| formula | symmetry | system | method | result | experimental value |
|---|---|---|---|---|---|
| Li4CoZnIn2 | R3m, #160 | - | DFT-PBEsol | crystal density 5.214 g/cc; average distance from each atom to its closest neighbor 2.639 Å; length of lattice vector a 4.401 Å; unit cell dimension c 21.75 Å; ⟨d⟩ from the Zn site to its 14 NNs 2.907 Å | - |
| Ba2LaSbO6 | R-3, #148 | - | DFT-PBEsol | crystal density 6.546 g/cc; average distance from each atom to its closest neighbor 2.194 Å; length of lattice vector a 6.125 Å; unit cell dimension c 14.79 Å; ⟨d⟩ from the La site to its 6 NNs 2.343 Å | - |
| orthorhombic ZnGeN2 | Pna21 | - | DFT-PBE | crystal density 5.853 g/cc; average distance from each atom to its closest neighbor 1.925 Å; length of lattice vector a 5.518 Å; b 6.499 Å; unit cell dimension c 5.254 Å; d_min(Zn–any atom) 2.044 Å | a = 5.467, b = 6.446, c = 5.191 Å (powder XRD, on the paper's own axes) |
| alpha-BiNbO4 | - | - | DFT-PBEsol | crystal density 7.333 g/cc; average distance from each atom to its closest neighbor 1.949 Å; length of lattice vector a 5.694 Å; b 11.66 Å; unit cell dimension c 4.992 Å; d_min(Bi–any atom) 2.150 Å | a = 5.683, b = 11.717, c = 4.985 Å (diffraction, on the paper's own axes); BiNbO4 (phase not stated): density 7.297 g/cm³ (from XRD lattice parameters) |
| CrP | P-6m2, #187 | - | DFT-PBEsol | crystal density 5.772 g/cc; average distance from each atom to its closest neighbor 2.303 Å; length of lattice vector a 3.040 Å; unit cell dimension c 2.983 Å; d_min(Cr–any atom) 2.303 Å | CrP (Pnma): density 5.49 g/cm³ (theoretical density) |
| InS | C2/m | at 1.5 GPa | PBE+D3(BJ) | crystal density 5.691 g/cc; average distance from each atom to its closest neighbor 2.523 Å; d_min(In–any atom) 2.523 Å | InS (orthorhombic, Pnnm) at ambient pressure: density 5.2 g/cm³ (298 K) |
| PdSi | Pmmn, #59 | at 1.5 GPa | DFT-PBEsol | crystal density 8.065 g/cc; average distance from each atom to its closest neighbor 2.456 Å; d_min(Pd–any atom) 2.456 Å | PdSi (Pnma) at ambient pressure: density 7.69 g/cm³ |
| Ga3SbSe3Te3 | Cm, #8 | - | DFT-PBEsol | crystal density 5.708 g/cc; average distance from each atom to its closest neighbor 2.563 Å; length of lattice vector a 19.69 Å; b 4.050 Å; unit cell dimension c 6.968 Å; β (conventional cell) 95.66 deg | - |
| Ta2S5 | I4/mmm | at 3 GPa | DFT-r2SCAN | crystal density 3.853 g/cc; average distance from each atom to its closest neighbor 2.290 Å; d_min(Ta–any atom) 2.235 Å | - |
| Ca2HfRuO6 | C2/m, #12 | - | DFT-PBEsol | crystal density 6.320 g/cc; average distance from each atom to its closest neighbor 2.055 Å; length of lattice vector a 9.483 Å; b 5.555 Å; unit cell dimension c 5.552 Å; β (conventional cell) 125.0 deg | - |
| NiCo3Si4 | R3, #146 | - | DFT-PBEsol | crystal density 6.771 g/cc; average distance from each atom to its closest neighbor 2.306 Å; length of lattice vector a 6.215 Å; unit cell dimension c 7.649 Å; ⟨d⟩ from the Ni site to its 13 NNs 2.520 Å | - |
| Cd2SbTaAs4 | Pmm2, #25 | - | DFT-r2SCAN | crystal density 6.062 g/cc; average distance from each atom to its closest neighbor 2.562 Å; length of lattice vector a 4.227 Å; b 8.945 Å; unit cell dimension c 5.994 Å; ⟨d⟩ from the Cd site to its 4 NNs 2.670 Å | - |